Within DFT (r2SCAN), TiS [P-6m2] (+1.5% [1-100]/[0001] shear strain) is found to have a lowest optical phonon at the zone centre (negative if imaginary) of 319.3 cm⁻¹.

LaNbO4 [I41/a] was studied in SOGGA, where its volume equals 13.7 Å³/atom. Measurements on LaNbO4 (C2/c) find a volume of 13.85 Å³/atom (diffraction).

Within DFT-PBEsol, Co3IrPt8 [C2/m] is found to have an energy of mixing from IrPt2 and CoPt2 in the Immm structure of -9.369 meV/atom, a Poisson's ratio (Hill average) of 0.316, a longitudinal speed of sound in a polycrystal of 4.738 km/s, a transverse speed of sound in a polycrystal of 2.458 km/s and an elastic Debye temperature of 339.8 K.

Ga3NP2 [Imm2] (-0.8% biaxial strain in the (001) plane) was studied in MS-PBEl, where its volume equals 17.0 Å³/atom.

Zn5STe4 [Imm2] was studied in PET-OMAD-S (machine-learned potential), where its lowest optical phonon at the zone centre (negative if imaginary) equals 43.16 cm⁻¹.

Cs3Bi3SeS5 [Cm] was studied in hybrid DFT (HSE06) (remark: doubtful: it includes the strain energy of another functional's geometry), where its energy of mixing from CsBiSe2 and CsBiS2 in the R3m structure equals 1.768 meV/atom.

Within PBE0, ZrSi5N8 [F-43m] is found to have a calculated band gap of 5.27 eV.

Fr2Ga2Sb2O [C2/m] was studied in PET-MAD-S 1.6 (machine-learned potential), where its lowest optical phonon at the zone centre (negative if imaginary) equals 35.27 cm⁻¹.

Within DFT (r2SCAN), InGa4Sb5 [I-4] is found to have a lowest optical phonon at the zone centre (negative if imaginary) of 64.33 cm⁻¹, a mean lattice thermal conductivity at 300 K of 17.68 W/(m K), a lattice thermal conductivity across the c axis at 300 K of 17.71 W/(m K), a lattice thermal conductivity along the c axis at 300 K of 17.64 W/(m K) and a mean lattice thermal conductivity at 300 K with a single isotope of each element of 17.89 W/(m K). As measured, Ga0.8In0.2Sb (alloy, F-43m) has a thermal conductivity of 0.068 W/(cm K) (polycrystal, 300 K).

KNaSr2Br6 [R3] was studied in r2SCAN+D3(BJ), where its calculated band gap equals 5.18 eV.

ε-TaN [P-62m] ((0001) biaxial strain, ε = +1.6%) was studied in WC, where its volume equals 11.6 Å³/atom. Experiment gives unstrained TaN (P-62m) a volume of 11.34 Å³/atom (diffraction).

Within hybrid DFT (HSE06), La4N2S3 [C2/c] (uniaxial [010] strain of -3%) is found to have a calculated band gap of 2.61 eV.

Within hybrid DFT (HSE06), Pb2ScNbO6 [P4/mmm] (keeping the Pb2AlNbO6 lattice) is found to have a calculated smallest direct gap of 2.107 eV. When unstrained Pb2ScNbO6 (alloy, Pm-3m) is measured, the band gap is 3.2 eV (optical absorption edge).

Within PET-MAD-S 1.6 (machine-learned potential), Al2AsSb [P3m1] is found to have a lowest optical phonon at the zone centre (negative if imaginary) of 64.13 cm⁻¹, a mean lattice thermal conductivity at 300 K of 36.49 W/(m K), a lattice thermal conductivity across the c axis at 300 K of 38.66 W/(m K), a lattice thermal conductivity along the c axis at 300 K of 32.16 W/(m K) and a mean lattice thermal conductivity at 300 K with a single isotope of each element of 37.21 W/(m K).

Mg2V2IBr7 [Cm] was studied in HSE06+D3(BJ) (remark: not the ground state), where its calculated band gap equals 3.81 eV.

Within DFT (r2SCAN), Co8SnGe [C2/m] is found to have a lowest optical phonon at the zone centre (negative if imaginary) of 72.70 cm⁻¹.

Within HISS, cubic AlP is found to have a calculated band gap of 2.63 eV. When it is measured, the band gap is 2.45 eV (zincblende, 298 K, indirect).

Within hybrid DFT (HSE06), CdHgZn3Te5 [R3m] is found to have a calculated band gap of 1.21 eV.

Within DFT-PBEsol, V5Cu [Cmmm] is found to have a lowest optical phonon at the zone centre (negative if imaginary) of 141.2 cm⁻¹.

YZn2AlSi [Imm2] was studied in PET-OMat-S (machine-learned potential), where its lowest optical phonon at the zone centre (negative if imaginary) equals 93.68 cm⁻¹.

Within hybrid DFT (HSE06), Co2N [Pnnm] (+3.6% [001]/[100] shear strain) is found to have a calculated band gap of 0.00 eV.

Within hybrid DFT (HSE06), AlB2-type ScZn2 ((0001) biaxial strain, ε = -3%) is found to have a volume of 16.9 Å³/atom.

Mg2Zn3Se3Te2 [R3m] was studied in DFT-PBEsol, where its formation energy equals -0.71 eV/atom.

LuTlSSe [P-6m2] was studied in DFT-PBEsol, where its mean electron effective mass equals 0.36 m_e.

Within DFT (r2SCAN), YMoN3 [Ama2] is found to have a volume of 14.6 Å³/atom.

Sn2Si2CGe3 [Amm2] was studied in DFT (LDA), where its volume equals 20.5 Å³/atom.

Within DFT-PBEsol, KRbLaAsSe4 [P2/m] is found to have a bulk modulus of 37 GPa.

Pb3ZnSeTe3 [Cm] was studied in DFT (r2SCAN), where its bulk modulus equals 24 GPa.

V2Al3 [C2/m] was studied in hybrid DFT (HSE06), where its elastic Debye temperature equals 660.2 K.

Within DFT-PBEsol, Mg4PAsI2 [P2/m] is found to have a hole mass (harmonic mean over directions) of 0.319 m_e, a shear modulus (Hill average) of 24.65 GPa, a Young's modulus (Hill average) of 62.62 GPa, a highest zone-centre vibration of the computed cell of 313.0 cm⁻¹, a Poisson's ratio (Hill average) of 0.270 and a longitudinal speed of sound in a polycrystal of 4.435 km/s.

As2ZrO5 [Cmc21] was studied in DFT (r2SCAN), where its mean electron effective mass equals 1.02 m_e.

Ba3STe2 [P-3m1] was studied in PET-OMAD-S (machine-learned potential), where its formation energy equals -1.85 eV/atom.